{"formula": "Rb6I5", "sg": "C2/m", "xc": "HSE06", "calculated band-gap energy [eV]": 0.63}
{"formula": "gamma-WAg2O4", "case": "structure from r2SCAN relaxation", "lab value": "band gap = 3.21 eV (powder, diffuse reflectance)", "xc": "G0W0 from r2SCAN, plus r2SCAN's shift by spin-orbit coupling", "calculated band-gap energy [eV]": 3.76}
{"formula": "Rb4NpO6", "sg": "R-3c", "xc": "HSE06", "calculated band-gap energy [eV]": 1.35}
{"formula": "AgCuF3", "sg": "Imma", "xc": "HSE06", "calculated band-gap energy [eV]": 2.93}
{"formula": "AgSbO3", "sg": "Fd-3m", "case": "on the r2SCAN structure", "lab value": "band gap = 2.3 eV (powder, spectroscopic ellipsometry)", "xc": "evGW0", "calculated band-gap energy [eV]": 3.06}
{"formula": "Mn2CuO6", "sg": "P-31m", "xc": "HSE06", "calculated band-gap energy [eV]": 0.44}
{"formula": "NpTl2S2Cl2", "sg": "C2/m", "xc": "r2SCAN+rVV10", "calculated band-gap energy [eV]": 1.48}
{"formula": "Eu2CsF7", "sg": "C2/m", "xc": "HSE06", "calculated band-gap energy [eV]": 5.11}
{"formula": "PaLa6O12", "sg": "R-3", "xc": "HSE06", "calculated band-gap energy [eV]": 0.14}
{"formula": "CuLiKF6", "sg": "C2/m", "xc": "HSE06", "calculated band-gap energy [eV]": 0.92}
{"formula": "(Bi0.1As0.9)2Te3", "sg": "R-3m", "case": "substitutionally disordered alloy", "xc": "HSE06", "calculated band-gap energy [eV]": 0.78}
{"formula": "CsSmGeSe4", "sg": "P212121", "case": "on the r2SCAN+rVV10 structure", "lab value": "band gap = 2.2 eV", "xc": "r2SCAN+U, with Sm³⁺ and U = 5 eV", "calculated band-gap energy [eV]": 0.78}
{"formula": "CuNaTe", "sg": "P4/nmm", "xc": "GW (G0W0 from r2SCAN)", "calculated band-gap energy [eV]": 1.93}
{"formula": "Ca3Ce2PaN6", "sg": "C2/m", "xc": "HSE06", "calculated band-gap energy [eV]": 0.63}
{"formula": "Ag2CdGeS4", "sg": "I-42m", "lab value": "Ag2CdGeS4 (orthorhombic): band gap = 2.32 eV", "xc": "GW (G0W0 from r2SCAN)", "calculated band-gap energy [eV]": 1.89}
{"formula": "MoCu2O4", "sg": "Fddd", "xc": "GW (G0W0 from r2SCAN)", "calculated band-gap energy [eV]": 2.68}